Simulation summary

orthorhombic CoNi₂Si₆ (space group Immm, #71) (+2% uniaxial strain along [100]) was studied in GFN1-xTB (tight binding), where its strain energy Es equals 1.373 meV/atom and its longitudinal stress in uniaxial tension (+) or compression (−) equals 1.550 GPa.
Within DFT (r2SCAN), rhombohedral PbSi₄ (space group R3m, #160) is found to have a theoretical Eg of 0.00 eV.
Within DFT-PBE, Sr2Ru2N3F3 (space group Fmm2) is found to have a lattice parameter a of 7.683 Å, a c of 7.267 Å and a volumetric mass density of 4.277 g/cm^3.
Within RPBE, Ga (space group Cmce) (-1.2% biaxial strain in the (001) plane) is found to have a density of states within about 0.2 eV of the Fermi energy of 0.218 states/eV per atom, a strain energy Es of 0.775 meV/atom and a mean biaxial stress (tension positive) of -0.992 GPa.
Within DFT-PBEsol, trigonal Nb₂Si (space group P3̄m1, #164) is found to have a volumetric mass density of 6.880 g/cm^3, a mean NN distance of 2.531 Å, a lattice parameter a of 3.337 Å, a c of 5.353 Å and a Si-site bond length averaged over the 6 nearest neighbours of 2.531 Å.
Within MACE-MPA-0 (machine-learned potential), Mg3Y2As4 (space group P-43m) (+0.75% biaxial strain in the (001) plane) is found to have a volume per atom of 29.7 Å3/atom.
rhombohedral ordered Sn₀.₅Ge₀.₅Sb₂Te₄ (space group R3̄m, #166) (-0.8% uniaxial strain along [11-20]) was studied in rVV10, where its volume per atom equals 33.2 Å3/atom.
Within DFT-PBE, hexagonal ZrSeTe (space group P6̄m2, #187) is found to have a theoretical Eg of 0.00 eV.
Ge2ZrTiO6 (space group P4mm) was studied in SevenNet-l3i5 (machine-learned potential), where its volume per atom equals 14.2 Å3/atom.
rhombohedral ordered LiTa₀.₅Nb₀.₅O₃ (space group R3̄, #148) (+1.5% uniaxial strain along [1-100]) was studied in DFT-PBE, where its average strain perpendicular to the loading direction equals -0.320 %.
Within DFT-PBEsol, tetragonal TiVO₄ (space group P4̄2₁m, #113) (+3% biaxial strain in the (100) plane) (remark: doubtful) is found to have a strain energy Es of 16.55 meV/atom.
CaZrO3 (space group P4mm) was studied in GW (G₀W₀@PBE), where its theoretical min. direct gap equals 5.394 eV.
CuAu-type In₀.₅Ga₀.₅P (+1.5% uniaxial strain along [110]) was studied in HSE06@PBE, where its theoretical min. direct gap equals 1.669 eV. In the lab, unstrained In0.5Ga0.5P (alloy, F-43m) shows a band gap of 1.9 eV (295 K).
Within PBE+D3(BJ), tetragonal Hf₂CSe₂ (space group I4/mmm, #139) (remark: doubtful) is found to have a density of states within about 0.2 eV of the Fermi energy of 0.109 states/eV per atom.
orthorhombic CoFeB (space group Ima2, #46) (+1.6% biaxial strain in the (001) plane) was studied in DFT-PBEsol, where its theoretical Eg equals 0.00 eV.
Within RPBE, rhombohedral MgBi₂TiO₆ (space group R3, #146) (+1.6% biaxial strain in the (0001) plane) is found to have an electron band mass of 0.93 m_e.